We ran LDA on ordered TlGaSTe0.5Se0.5 (Pm, monoclinic) and found that its formation energy is -0.36 eV per atom.
When rutile-type ZrO2 (P4_2/mnm, tetragonal) (under an applied pressure of 4 GPa) is calculated with PET-OMat-S (machine-learned potential), the volume is 12.8 Å³ per atom. When ZrO2 (P21/c) at ambient pressure is measured, the volume is 11.70 Å³/atom (diffraction).
We ran LDA on CoMgGe (P4/nmm, tetragonal) and found that its lowest optical phonon at the zone centre (negative if imaginary) is 145.0 cm⁻¹.
When HfSn2S3Se3 (P3m1, trigonal) is calculated with r²SCAN+D3(BJ), the electron effective mass is 0.45 electron masses.
When 2H-WSe2 (P63/mmc) is calculated with HISS, the calculated band gap is 1.60 eV. In experiments on it, the band gap is 1.2 eV (indirect).
We ran SCAN on VHfSi2O7 (C2, monoclinic) and found that its largest spin moment on one atom is 2.642 μB.
When Cu2Ba (P6/mmm, hexagonal) is calculated with r2SCAN, the volume is 24.6 Å³ per atom.
We ran HSE06 on AuBa2P (R-3m, rhombohedral) and found that its volume is 37.5 Å³ per atom.
We ran DD-RSH-CAM on Sc2La4O9 (P-3m1, trigonal) (with the lattice vectors of La4Y2O9) and found that its calculated smallest direct gap is 5.974 eV.
When ZrS2 (R-3m, rhombohedral) (under an applied pressure of 1.5 GPa) is calculated with LDA, the calculated smallest direct gap is 1.304 eV.
When AgBaSi (P6_3/mmc, hexagonal) (with the lattice vectors of BaCuSi) is calculated with PBEsol, the resistivity times mean free path, ρλ (along c) is 38.49 10⁻¹⁶ Ω m².
When Nb2ScB4 (Immm, orthorhombic) is calculated with HSE06, the volume is 10.6 Å³ per atom.
When HgBaRbSb (F-43m, cubic) is calculated with r2SCAN, the electron effective mass is 0.21 electron masses.
We ran r2SCAN on NaCsO (P4/nmm, tetragonal) (remark: doubtful) and found that its hole mass (harmonic mean over directions) is 3.168 m_e.
We ran BEEF-vdW on CoSi2Al6 (P-62m, hexagonal) and found that its formation energy is -0.14 eV per atom.
When Al2GaB2N5 (R3m, rhombohedral) (-2.25% (0001) biaxial strain) is calculated with PET-OMat-S (machine-learned potential), the volume is 8.7 Å³ per atom.
We ran SCAN on ZrTaSi (P4/nmm) and found that its volume is 18.0 Å³ per atom.
When ZnPb2O2BrCl (Cm, monoclinic) is calculated with MACE-MPA-0 (machine-learned potential) (remark: doubtful: it includes the strain energy of another functional's geometry), the formation energy is -1.32 eV per atom.
When Re4S4Te3Se (R3m) is calculated with r2SCAN, the lattice constant a is 7.042 Å, the lattice constant c is 17.62 Å, the density is 8.786 g/cm³, the mean distance to the nearest neighbour is 2.473 Å, the shortest distance from Te to its first shell of neighbours is 2.803 Å and the longest distance from Te to its first shell of neighbours is 2.805 Å.
We ran HSE06 on Ba3SrTa2S9 (P-3m1) and found that its electron effective mass is 0.36 electron masses.
We ran vdW-DF3-opt2 on CdCsAs (P4/nmm, tetragonal) (remark: doubtful: it includes the strain energy of another functional's geometry) and found that its formation energy is -0.47 eV per atom.
When SnHf2S6 (P-3m1, trigonal) is calculated with rVV10, the volume is 23.0 Å³ per atom.
When Sn2LaMg (P4/mmm, tetragonal) is calculated with PBEsol (remark: doubtful), the mean Fermi velocity is 6.040 10⁵ m/s.
We ran r2SCAN on In3B2AsSb4 (R3m, rhombohedral) (remark: without LO-TO splitting) and found that its highest zone-center phonon is 578 cm⁻¹.